Simulation summary

Sc3P2 [P4/m], As substituting for P (8-fold site), 12.5% As by PBEsol -> density of states within about 0.4 eV of the Fermi energy 0.838 states/eV per atom
chalcopyrite silver indium selenide(110) [No. 122], film thickness 8.6 Å by PBE -> E_vac − E_VBM 5.65 eV
gallium (Ga) [No. 64], (010) surface, film thickness 15.5 Å by MS2 (remark: doubtful) -> density of states within about 0.2 eV of the Fermi energy 0.490 states/eV per atom
zinc-blende gallium bismuthide by PET-OMAD-S (machine-learned potential) -> atomic volume 31.6 A^3/atom
NiPtSi2(010) [No. 26], film thickness 11.5 Å by r²SCAN -> electron work function 4.69 eV
As3Ga4P [No. 121], Ga_As[0] defect (site 1 of 2), 32-atom supercell, referenced to the pure elements by PBE+D3 (remark: doubtful: it includes the strain energy of another functional's geometry) -> energy of formation 1.81 eV
rutile hafnium oxide(001), film thickness 8.0 Å by PBEsol -> surface energy σ 2.17 J/m^2
Ag [Fm-3m] by PBE (remark: doubtful) -> atomic volume 17.8 A^3/atom [observed: volume 17.06 Å³/atom (diffraction)]
In2PSb(11-20) [No. 156], film thickness 4.4 Å by PBE -> computed Eg 1.63 eV
O4RhTa(110) [No. 109], film thickness 9.5 Å by LDA -> E_vac − E_VBM 6.67 eV
fcc La [Fm-3m], Cd substituting for La, 1 in 27 by PBEsol (remark: doubtful) -> energy of substitution -0.51 eV
As2Ga3Sb(100) [No. 119], film thickness 10.3 Å by PBEsol -> E_vac − E_VBM 4.67 eV